Simulation summary

formula	symmetry	system	theory	result	expt.
IrNi2Si4	R-3m	-	SCAN+rVV10	volume 13.2 Å³ per atom	-
Ge2N2O	Cmc21	+2% uniaxial strain along [010]	DFT-PBEsol	lattice constant a 9.299 Å; lattice constant b 5.899 Å; lattice constant c 5.119 Å; density 4.477 g/cm³; mean distance to the nearest neighbour 1.790 Å; shortest distance from Ge to its first shell of neighbours 1.766 Å	Ge2N2O (Cmc21): a = 9.312, b = 5.755, c = 5.105 Å (time-of-flight neutron diffraction, on the paper's own axes)